Crystal & Symmetry & Functional & Result & measured \\
\hline
MgAl2S4 & Imma & HSE06 & calculated Eg^dir 2.56 eV & MgAl2S4 (Pnma): band gap 4.33 eV (single crystal, 13 K, optical absorption) \\
KAl(CO3)2 & R-3 & HSE06 & calculated Eg^dir 7.14 eV & - \\
Ba2PtH6 & Cmce & r2SCAN & calculated Eg^dir 3.37 eV & - \\
rutile SnO2 & - & HSE06 & calculated Eg^dir 2.93 eV; crystallographic density Dx 6.94 g cm⁻³; energy relative to competing phases -459 meV/atom & band gap 3.7 eV (n-type), density 7.02 g/cm³ (cassiterite, specific gravity) \\
Si3TeO8 & C2 & HSE06 & calculated Eg^dir 5.39 eV & - \\
RaPtI6 & P42/m & HSE06 & calculated Eg^dir 1.17 eV & - \\
Ca4TiSn3O12 & P-1 & HSE06 & calculated Eg^dir 5.04 eV; crystallographic density Dx 5.23 g cm⁻³; energy relative to competing phases 8 meV/atom & - \\
Sr3VN3 & Cmcm & HSE06 & calculated Eg^dir 2.25 eV & - \\
Tl2Pt3Se4 & Immm & HSE06 & calculated Eg^dir 1.32 eV & - \\
Na2Fe2OSe2 & I4/mmm & r2SCAN & calculated Eg^dir 0.66 eV & - \\
LiGaTe2 & Pna21 & HSE06 & calculated Eg^dir 2.64 eV & LiGaTe2 (chalcopyrite, I-42d): band gap 2.41 eV (single crystal, 298 K) \\
HgTi2N2Cl4 & P21/c & r2SCAN+rVV10 & calculated Eg^dir 0.87 eV & - \\